orthorhombic RbO$_2$ (rubidium oxide) in Immm by r²SCAN => density 3.31 g/cm³, energy above competing phases -70 meV/atom, cohesive energy 3.08 eV/atom; vs observed: RbO2 (tetragonal, I4/mmm): density 3 g/cm³ (298 K)
trigonal Zr$_2$CoCuSn$_2$ intermetallic in P3m1 by r²SCAN => volume 19 Å³/atom
hexagonal Mn$_2$ZnC (manganese zinc carbide) in P6$_3$/mmc by r²SCAN => density 6.80 g/cm³, energy above competing phases 20 meV/atom, cohesive energy 3.97 eV/atom, states at Fermi level 0.35 per eV per atom
Ti3Pd2 in P4/mmm by r²SCAN => computed band gap 0.0 eV
monoclinic Sb$_2$C$_4$O$_5$F$_{12}$ in C2/c, (2 0 $\bar{1}$)-oriented surface by r2SCAN+D4 => surface energy 0.1 J/m2
berlinite (AlPO$_4$) by r²SCAN => shear modulus 33 GPa, Young's modulus 75 GPa; vs observed: shear modulus 33 GPa (berlinite, single crystal, 298 K, isotropic average)
monoclinic Y$_2$Ir$_2$Si (yttrium iridium silicide) in C2/c by the RPA on formation and cohesion (on r2SCAN's orbitals) => cohesive energy by the RPA 6.49 eV per atom, formation energy by the RPA -0.99 eV per atom
orthorhombic La$_2$NiGa intermetallic in Amm2, nonmagnetic calculation by r²SCAN => volume 25 Å³/atom
NiV2O6 in P-1 by r2SCAN+U+rVV10 => volume 11 Å³/atom; vs observed: volume 10.88 Å³/atom (diffraction)
BaV3O8 in P21/m by r2SCAN+DMFT on the frontier bands at 600 K => instantaneous local moment along one axis by DMFT on the frontier bands 1 μB
rhombohedral CaNbF$_6$ (calcium niobium fluoride) in R$\bar{3}$m, temperature: 800 by PET-OMat, by classical dynamics => mean linear thermal expansion from 300 K to 800 K in dynamics under a universal potential -1.7 10⁻⁶/K
chalcopyrite MgSiP$_2$ by r²SCAN => density 2.28 g/cm³, energy above competing phases -76 meV/atom, cohesive energy 3.82 eV/atom; vs observed: density 2.29 g/cm³ (chalcopyrite, from lattice constants)
wolframite-type ScNbO$_4$, (1 1 0)-oriented surface by r²SCAN => surface energy 1.2 J/m2
rhombohedral ordered Sn$_{0.5}$Ge$_{0.5}$Te in R$\bar{3}$m by r2SCAN+rVV10 => density 6.41 g/cm³, energy above competing phases 36 meV/atom, cohesive energy 3.27 eV/atom
Mn3Al10 in P63/mmc by PBEsol+DMFT at 600 K with a fixed double counting, paramagnetic => paramagnet's gap by DMFT 0.0 eV, mass enhancement by DMFT 2.25, electronic heat capacity coefficient γ by DMFT, per formula unit 73.1 mJ/(mol K²), instantaneous local moment by DMFT 2.187 μB, lasting local moment by DMFT 1.09 μB
orthorhombic WCoB (tungsten cobalt boride) in Pnma by r²SCAN => shear modulus 215 GPa, Young's modulus 537 GPa
T2-MgAl$_2$C$_2$ by AFQMC on the volume (with the RPA's size correction) => bulk modulus by AFQMC 138 GPa, volume by AFQMC 11.48 Å³ per atom, correction by AFQMC to the volume 0.7 %; vs observed: volume 11.49 Å³/atom (298 K, diffraction)
orthorhombic MnFeB$_3$ (manganese iron boride) in Cmcm by r²SCAN => net magnetic moment 0.0 μB/atom
cubic CoIn$_2$O$_4$ (cobalt indium oxide) in Fd$\bar{3}$m by derived from the RPA on the spins' coupling (on r2SCAN+U's orbitals) (remark: too small to rank the orders) => lead of the best antiparallel order over parallel spins by the RPA 3.7 meV per magnetic atom
orthorhombic GaAsS3 in Cmc2_1 by rev-vdW-DF2 => formation energy -0.4 eV/atom
monoclinic Cu$_2$TcI$_6$ (copper technetium iodide) in P2$_1$/c by r²SCAN => volume 36 Å³/atom
cubic Mn$_{12}$Fe$_{17}$ intermetallic in I$\bar{4}$3m, (1 1 0)-oriented surface by r²SCAN => surface energy 2.1 J/m2
trigonal Gd$_2$HgO$_4$ (gadolinium mercury oxide) in P$\bar{3}$m1 by HSE => Young's modulus in HSE06 66 GPa, shear modulus in HSE06 24 GPa, bulk modulus 113.4 GPa
cubic TaRuBe$_4$ intermetallic in F$\bar{4}$3m by MS2 => net magnetic moment 0.0 μB/atom